Computed values

formula; space group; functional; mean atomic volume [Å3/atom]; observed
Hg4OF6; P63mc; r2SCAN; 14.3; volume 14.19 Å³/atom (diffraction)
Li3Co2(PO4)(P2O7); P1; r2SCAN; 12.0; -
elpasolite Rb2NaCrF6; -; r2SCAN; 14.8; volume 14.91 Å³/atom (diffraction)
Sc2AlSi2; I4/mmm, #139; PBE; 20.3; -
CrVTcO6; P42nm, #102; r2SCAN+U; 10.2; -
PBrF4; Cmcm, #63; r2SCAN+D4; 18.2; -
Ag2Au4S3; P-3m1, #164; r2SCAN+rVV10; 24.6; -
YIr2B; P6222, #180; PBE; 15.9; -
RbPt2RhS6; P-31m, #162; r2SCAN+rVV10; 25.2; -
In2Mo3O12; R3, #146; r2SCAN; 20.4; -
AlHTe; R-3; r2SCAN; 25.4; -
MgSnN2; I41/amd, #141; r2SCAN; 11.2; -
GaVO4; Cmcm, #63; r2SCAN; 11.4; -
W2Ru4GaSb; P4/mmm; r2SCAN; 14.9; -
Cr(SO4)F; I-4; r2SCAN; 10.4; -
La5Sb3; P63/mcm; PBE; 33.0; -